1. BiSbSeTe2, neutral Sb vacancy in a sheet, 20-atom cell: DFT (PBE) (remark: doubtful: the moment doesn't fit the electron count, so bands are partly filled on this k-mesh) M_tot per cell 0.555 μ_B, maximum site-projected spin moment 0.044 μ_B
2. monoclinic ordered PbS0.5Se0.5 (No. 6), As atom occupying a Se lattice site, x_As = 25%: DFT (PBEsol) (remark: doubtful) M_tot per cell 0.000 μ_B, maximum site-projected spin moment 0.000 μ_B
3. rhombohedral InGaZnO4 (No. 160): PW91 theoretical band gap Eg 1.26 eV; vs experimental value: InGaZnO4 (R-3m): band gap = 3.27 eV (powder, optical gap)
4. rutile IrO2(100) surface, film thickness 9.0 Å: DFT (PBE) density of states within about 0.2 eV of the Fermi energy 0.693 states/eV per atom
5. orthorhombic Zr3TaSi2Ge2 (No. 69): PET-OMAD-S (machine-learned potential) bulk modulus 133 GPa
6. In3As2Sb (P3m1): hybrid DFT (HSE06) theoretical occupied-unoccupied gap 0.127 eV
7. monoclinic KCrSb2S7 (No. 5): DFT (PBEsol) net magnetization 0.27 μB per atom
8. rock-salt LuBi (Fm-3m), (001) surface, 15.6 Å film: DFT (PBE) specific surface energy 0.48 J/m2
9. monoclinic PtPd2NiSiGe3 (No. 6): PET-OMat-S (machine-learned potential) bulk modulus 131 GPa
10. Al6Ga2P7Sb (Cm): PBE+D3(BJ) volume per atom 21.5 Å³/atom
11. tetragonal NiW (No. 123): DFT (PBEsol) density of states within about 0.2 eV of the Fermi energy 0.919 states/eV per atom
12. CaCuO2 (P4/mmm), Y substituting for Ca, 1 in 8: WC (remark: doubtful: it includes the strain energy of another functional's geometry) substitutional energy -2.25 eV